Crystal; Space group; Case; Functional; Remark; Calculated band gap [eV]; expt.
CdI2-type manganese(II) iodide; -; -; r2SCANh; -; 3.6; MnI2 (P-3m1): band gap 4.4 eV (film, 1 layer, scanning tunnelling microscopy and spectroscopy)
monoclinic copper germanium sulfide; Cc; -; r²SCAN; -; 0.4; band gap 1.59 eV (exciton photoluminescence)
pyrite iron disulfide; Pa-3; -; GGA-PBE; -; 0.4; -
rock salt silver chloride; -; on the r2SCAN structure; HSE; -; 2.4; band gap 3.25 eV
Pb2V2O5(SeO3)2; P-1; on the r2SCAN structure; DD-r2SCANH with spin-orbit coupling; -; 4.2; Pb2V2O5(SeO3)2 (triclinic): band gap 2.39 eV
Cs2Hg3S4; Ibam; on the r2SCAN+rVV10 structure; HISS; -; 3.4; band gap 2.81 eV (direct)
CsLaP4O12; P21; on the r2SCAN structure; HSE; -; 7.2; -
Ag2GeS3; Cmc2_1; -; r2SCANh; -; 1.6; band gap 1.98 eV (optical absorption edge)
NaNO2; Imm2; -; HSE; -; 4.5; optical gap 3.22 eV (77 K, optical absorption onset)
B1 lead selenide; -; on the r2SCAN+rVV10 structure; mTASK; -; 1.5; band gap 0.27 eV (powder, diffuse reflectance)
BiSbTeSe2; R3m; -; HSE06+D3; -; 0.5; BiSbTeSe2 (alloy, R-3m): band gap 0.16 eV (300 K, onset of infrared transmittance)
thallium bismuth sulfide; R-3m; on the r2SCAN+rVV10 structure; B3LYP; -; 1.3; band gap 0.4 eV
NaBa2Cu3S5; C2/m; on the r2SCAN structure; r2SCAN's gap plus its shift to 300 K, by r2SCAN's harmonic phonons, and in part a learned potential's expansion of a structure that it relaxed and DFT didn't; -; 0.3; -
bismuth selenoiodide; Pnma; on the r2SCAN+rVV10 structure; B3LYP; it relaxed far from the starting structure; 2.5; band gap 1.32 eV (SbSI type)
zinc blende ZnS; F-43m; -; HSE; -; 3.3; band gap 3.6 eV (sphalerite, at Γ)
orthorhombic strontium zirconate; Pnma; on the r2SCAN structure; evGW0; -; 6.2; -
wurtzite GaN; P63mc; -; B3LYP; -; 3.4; band gap 3.39 eV (2H, 300 K)
Mg48Si34O85(OH)62; Pm; -; r2SCANh; -; 6.1; -
AuSe; C2/m; -; r2SCAN0; -; 1.4; band gap 0.6 eV (α, bulk)
orthorhombic iodine; -; -; GGA-PBEsol; -; 0.8; band gap 1.3 eV
Cs2Ag2TiS4; P42/mcm; -; r2SCANh; -; 2.4; band gap 2.44 eV (optical absorption)
CsCu2I3; Cmcm; on the r2SCAN+rVV10 structure; B3LYP; -; 3.6; -
PbVO2(SeO3)F; Pbca; on the r2SCAN structure; B3LYP; -; 4.4; PbVO2(SeO3)F (orthorhombic): band gap 2.69 eV
ceria (CeO2); Fm-3m; -; B3LYP; -; 3.7; band gap 3.2 eV (cubic)